| Compound | Symmetry | System | Method | Remark | Calculated E_gap [eV] | measured |
|---|---|---|---|---|---|---|
| Li2Sn2Se3 | C2/m | - | sX-LDA | doubtful: so small a gap may close between the k-points | 0.1 | - |
| rhombohedral Mg2PbHg2Te5 | R3m | - | HSE | - | 0.8 | - |
| LaCe2SnO | P4/mmm | - | HSE | - | 0.0 | - |
| orthorhombic C3H20N4S10 | Fmm2 | - | HSE06+D3 | - | 2.5 | - |
| rhombohedral Y5Ti3N8 | R-3m | +0.8% uniaxial strain along [1-100] | N12 | - | 0.0 | - |
| Pb3O4 | P42/mbc | -1% biaxial strain in the (100) plane | r²SCAN | - | 1.5 | unstrained Pb3O4 (red lead, P42/mbc): band gap = 2.14 eV |
| PbRuO3 | P21/m | at 8 GPa | HSE06+D3 | - | 0.8 | - |
| åkermanite (Ca2MgSi2O7) | - | - | DFT-LDA | - | 4.7 | optical gap = 7.0 eV (roughly, between 10 K and room temperature, from the excitation spectra of Eu²⁺) |
| CrZr2NbN4 | I-4m2 | spins alternating (101) planes | HSE | - | 0.0 | - |
| tetragonal Li2MnCl4 | I-42m | spins 120° spiral | HSE | - | 6.0 | - |
| Hf3TiBi2As2 | P3m1 | - | HSEsol | - | 0.0 | - |
| antiperovskite Sr3SnO | Pm-3m | - | HSE | - | 0.2 | - |